At the HSE06 level, Mg₂VO₃ (space group P-3m1) shows a maximum local magnetic moment of 2.17 Bohr magnetons, a magnetic polarization J of 0.00 T and a magnetic energy difference ΔE = E_other − EFM (lowest-energy other order) of -285 meV per magnetic atom.
At the r2SCAN+rVV10 level, RbVF₃ (space group R-3m) shows a maximum local magnetic moment of 2.16 Bohr magnetons, a magnetic polarization J of 0.00 T and a magnetic energy difference ΔE = E_other − EFM (lowest-energy other order) of -160.5 meV per magnetic atom.
According to r²SCAN, YSc₂Ir (space group Pnma) has a maximum local magnetic moment of 0.05 Bohr magnetons, a magnetic polarization J of 0.03 T and an abs((N_↑ − N_↓)/(N_↑ + N_↓)) at EF of 11 %.
At the r²SCAN level, BeMnF₄ (space group Cmcm) shows a maximum local magnetic moment of 4.18 Bohr magnetons, a magnetic polarization J of 0.00 T and a magnetic energy difference ΔE = E_other − EFM (lowest-energy other order) of -1.2 meV per magnetic atom.
According to r²SCAN, Eu₂Y₂ON₃ (space group P4/mmm) has a maximum local magnetic moment of 6.33 Bohr magnetons, a magnetic polarization J of 1.24 T, an abs((N_↑ − N_↓)/(N_↑ + N_↓)) at EF of 99 % and a magnetic energy difference ΔE = E_other − EFM (lowest-energy other order) of 9 meV per magnetic atom.
According to r2SCAN+U+rVV10, CrTiO₃ (space group P-1) has a maximum local magnetic moment of 2.45 Bohr magnetons and a magnetic polarization J of 0.00 T.
According to r2SCAN+rVV10, Ni₂VO₄ (space group P2/m) has a maximum local magnetic moment of 1.65 Bohr magnetons, a magnetic polarization J of 0.86 T and a magnetic energy difference ΔE = E_other − EFM (lowest-energy other order) of 6 meV per magnetic atom.
According to r2SCAN+rVV10, Cu2O(SO4) (space group C2/m) has a maximum local magnetic moment of 0.64 Bohr magnetons. As measured, it has an ordered moment of 0.86 μB (monoclinic dolerophanite, for Cu, 1.5 K, neutron powder diffraction).